Calculated properties

BiTeI, sheet, +1% biaxial strain in its plane / MACE-MPA-0 (machine-learned potential) / lowest zone-center optical phonon frequency (negative if imaginary): 63.25 1/cm
RuNiAg$_{2}$ (P4/mmm, tetragonal) / RPBE / density of states within about 0.2 eV of the Fermi energy: 1.066 states/eV per atom / average Fermi velocity: 2.866 10⁵ m/s / DOS spin polarization near E$_{F}$: -42.51 % / largest single-site spin moment (m$_{max}$): 1.457 μ_B
K$_{5}$NBr$_{2}$ (P4/mmm, tetragonal), pressure: 0.5 GPa / DFT (PBE) / volumetric strain: -3.899 %
Ge2SiN4 (Cc), -3% uniaxial strain along [010] / DFT (PBEsol) / strain energy: 8.869 meV per atom / σ (uniaxial, tension positive): -8.606 GPa
PbCdSSe (P3m1, trigonal), ε = +1% along [11$\bar{2}$0], all other strain components zero / r2SCAN meta-GGA (remark: doubtful) / effective mass of electrons: 0.28 m_e
CaMnFeP$_{2}$ (I$\bar{4}$m2, tetragonal), biaxially strained by -1% in the (001) plane / DFT (PBE) / average volume per atom: 14.7 A^3/atom
MoNi (P4/mmm, tetragonal) / DFT (PBE) / density of states within about 0.2 eV of the Fermi energy: 1.045 states/eV per atom / DOS spin polarization near E$_{F}$: -12.75 % / largest single-site spin moment (m$_{max}$): 0.193 μ_B
Ba2OTe (P3m1) / GLLB-SC / computed band gap E$_{g}$: 3.51 eV; vs experimental value: Ba2OTe (P4/nmm): optical gap = 3.0 eV (approximate value)
RbAu$_{3}$Se$_{2}$ (P$\bar{3}$m1, trigonal) / DFT (PBEsol) / lowest zone-center optical phonon frequency (negative if imaginary): 36.10 1/cm / one-third of the trace of the high-frequency dielectric tensor: 7.463 / n$_{avg}$ (long-wavelength limit, mean over directions): 2.732
GaLu$_{3}$O$_{6}$ (Cm, monoclinic) / DFT (PBE) (remark: without LO-TO splitting) / highest phonon wavenumber at q = 0 (without LO–TO splitting): 666 1/cm
Al$_{3}$As$_{2}$Sb (C222$_{1}$, orthorhombic) / SevenNet-l3i5 (machine-learned potential) / formation enthalpy: -0.36 eV per atom
NbCrN (P4/nmm), +2.4% biaxial strain in the (001) plane / DFT (PBE) / average volume per atom: 11.6 A^3/atom; vs experimental value: unstrained NbCrN (P4/nmm): volume = 11.36 Å³/atom (diffraction)
rock-salt InSe (Fm-3m) / PET-OMat-S (machine-learned potential) / average volume per atom: 26.1 A^3/atom
α-Al, uniaxial [111] strain of -1% / DFT (PBEsol) / density of states within about 0.2 eV of the Fermi energy: 0.388 states/eV per atom / average Fermi velocity: 14.84 10⁵ m/s / strain energy: 0.434 meV per atom / σ (uniaxial, tension positive): -1.083 GPa
Ge$_{3}$C (P3m1, trigonal) / DFT (PBEsol) / average volume per atom: 17.2 A^3/atom
PbZnS$_{2}$ (R$\bar{3}$m, rhombohedral) / LAK / formation enthalpy: -0.68 eV per atom